DFT results

Q: What does HSE06 hybrid DFT give for BeCN2 (Cmc21)?
A: The calculated minimum direct band gap is 3.49 eV.

Q: What does HSE06+D3 give for BiSbSeS2 (Pnma)?
A: The calculated minimum direct band gap is 1.55 eV, the calculated energy gap including spin-orbit interaction is 1.14 eV, the density is 6.45 g cm⁻³ and the energy relative to competing phases is 11 meV atom⁻¹.

Q: What does HSE06 hybrid DFT give for clathrate-I Ge?
A: The calculated minimum direct band gap is 1.90 eV and the calculated energy gap including spin-orbit interaction is 1.85 eV.

Q: What does HSE06 hybrid DFT give for cubic Mg2RuH6 (Fm-3m)?
A: The calculated minimum direct band gap is 4.53 eV and the calculated energy gap including spin-orbit interaction is 4.47 eV.

Task: estimate the HSE06 hybrid DFT result for Ta2Co2GaSb (I-42d).
Answer: calculated minimum direct band gap 1.44 eV

In the lab, V2O5 (Pmmn) shows a smallest direct gap of 2.3 eV (powder, diffuse reflectance).
Task: estimate the r2SCAN meta-GGA result for orthorhombic V2O5 (Pnma).
Answer: calculated minimum direct band gap 2.51 eV

Q: What does HSE06 hybrid DFT give for orthorhombic CsGdF4 (Cmcm)?
A: The calculated minimum direct band gap is 8.16 eV.

Q: What does HSE06 hybrid DFT give for rhombohedral TlLuO2 (R-3m)?
A: The calculated minimum direct band gap is 2.14 eV and the calculated energy gap including spin-orbit interaction is 1.80 eV.

Task: estimate the HSE06 hybrid DFT result for PbGeO4 (I41/a).
Answer: calculated minimum direct band gap 1.17 eV

Q: What does HSE06 hybrid DFT give for Zn7Sn(SH)8Cl8 (P1)?
A: The calculated minimum direct band gap is 4.24 eV and the calculated energy gap including spin-orbit interaction is 4.18 eV.

Q: What does HSE06 hybrid DFT give for monoclinic LiCd4Zn6InS12 (P2/m)?
A: The calculated minimum direct band gap is 2.42 eV and the calculated energy gap including spin-orbit interaction is 2.42 eV.

Q: What does HSE06 hybrid DFT give for K2Zn13Te14 (P42/nmc)?
A: The calculated minimum direct band gap is 2.04 eV.

Task: estimate the r2SCAN+rVV10 result for monoclinic Zn5TeS6 (C2/c).
Answer: calculated minimum direct band gap 1.00 eV

Task: estimate the HSE06 hybrid DFT result for monoclinic Ca2LaTaO6 (Pc).
Answer: calculated minimum direct band gap 5.97 eV, calculated energy gap including spin-orbit interaction 5.76 eV, density 6.04 g cm⁻³ and energy relative to competing phases -10 meV atom⁻¹

Q: What does HSE06 hybrid DFT give for tetragonal BiOS (I4/mmm)?
A: The calculated minimum direct band gap is 1.77 eV and the calculated energy gap including spin-orbit interaction is 0.93 eV.

Task: estimate the HSE06 hybrid DFT result for orthorhombic LaSiCN (I212121).
Answer: calculated minimum direct band gap 1.48 eV, density 5.85 g cm⁻³ and energy relative to competing phases 297 meV atom⁻¹

Experiment gives MnTiO3 (R-3) a density of 4.54 g/cm³ (298 K).
Task: estimate the HSE06 hybrid DFT result for pyrophanite (MnTiO3) (R-3).
Answer: calculated minimum direct band gap 3.76 eV, density 4.63 g cm⁻³ and energy relative to competing phases -22 meV atom⁻¹

Task: estimate the HSE06 hybrid DFT result for tetragonal K2LiAlAs2 (P-4m2).
Answer: calculated minimum direct band gap 1.26 eV and calculated energy gap including spin-orbit interaction 1.12 eV

Q: What does HSE06 hybrid DFT give for triclinic Mg4Ni3Ga2O10 (P-1)?
A: The calculated minimum direct band gap is 4.56 eV, the density is 5.24 g cm⁻³ and the energy relative to competing phases is 53 meV atom⁻¹.

Measurements on YVO4 (I41/amd) find a band gap of 3.5 eV.
Task: estimate the r2SCAN+U result for scheelite-type YVO4 (I41/a).
Answer: calculated minimum direct band gap 3.22 eV

Experiment gives Bi2O3 (β, tetragonal, P-421c) a band gap of 2.58 eV.
Q: What does r2SCAN meta-GGA give for tetragonal Bi2O3 (P42/n)?
A: The calculated minimum direct band gap is 2.14 eV.

Task: estimate the HSE06 hybrid DFT result for Y2Ni2O7 (Imma).
Answer: calculated minimum direct band gap 1.63 eV

Task: estimate the HSE06 hybrid DFT result for trigonal Sc2Al2Si11C11O6 (P3m1).
Answer: calculated minimum direct band gap 2.93 eV

Task: estimate the r2SCAN+rVV10 result for rhombohedral Al2Ti3Se8Br2 (R-3m).
Answer: calculated minimum direct band gap 0.39 eV

When Cs2CrO4 (Pnma) is measured, the density is 4.237 g/cm³ (orthorhombic, 298 K).
Q: What does r2SCANh give for Cs2CrO4 (Pnma)?
A: The calculated minimum direct band gap is 4.44 eV, the calculated energy gap including spin-orbit interaction is 4.42 eV and the density is 4.27 g cm⁻³.

Task: estimate the HSE06 hybrid DFT result for orthorhombic Te6S3O20 (Pmn21).
Answer: calculated minimum direct band gap 3.65 eV

Q: What does HSE06 hybrid DFT give for spinel ZnIn2O4 (Fd-3m)?
A: The calculated minimum direct band gap is 2.97 eV and the calculated energy gap including spin-orbit interaction is 2.95 eV.

Task: estimate the HSE06+D3 result for rhombohedral LuAlTe3 (R3m).
Answer: calculated minimum direct band gap 1.47 eV, calculated energy gap including spin-orbit interaction 0.74 eV, density 6.38 g cm⁻³ and energy relative to competing phases 24 meV atom⁻¹

Q: What does HSE06 hybrid DFT give for triclinic Li7AlNb2O10 (P-1)?
A: The calculated minimum direct band gap is 5.43 eV and the calculated energy gap including spin-orbit interaction is 5.37 eV.

As measured, GeS (Pnma) has a smallest direct gap of 1.6 eV (single crystal, room-temperature absorption). As measured, GeS (orthorhombic) has a band gap of 1.6 eV (indirect).
Task: estimate the HSE06 hybrid DFT result for tetragonal GeS (I4/m).
Answer: calculated minimum direct band gap 1.62 eV and calculated energy gap including spin-orbit interaction 0.84 eV

Task: estimate the HSE06 hybrid DFT result for orthorhombic Mg6AsPN2 (Pmn21).
Answer: calculated minimum direct band gap 2.32 eV and calculated energy gap including spin-orbit interaction 2.29 eV

Q: What does HSE06 hybrid DFT give for La3ZnAlSeS6 (P63)?
A: The calculated minimum direct band gap is 3.34 eV and the calculated energy gap including spin-orbit interaction is 3.03 eV.